Computed values

| Compound | Symmetry | Case | Method | Result | experiment |
|---|---|---|---|---|---|
| orthorhombic SrCuO₂ | - | - | r2SCAN | crystallographic density Dx 5.34 g/cc; E_coh 4.76 eV/atom | density = 5.32 g/cm³ (single crystal, X-ray density) |
| skutterudite NiP₃ | - | - | r2SCAN | volume 14.8 Å³ per atom | volume = 14.92 Å³/atom (diffraction) |
| Lu2Hf2BS3 | R-3m | no spin | PBE | modulus of rigidity (G) 72 GPa; Young's modulus 179 GPa | - |
| Tc₂Si | I4/mmm, tetragonal | - | r2SCAN | volume 13.2 Å³ per atom | - |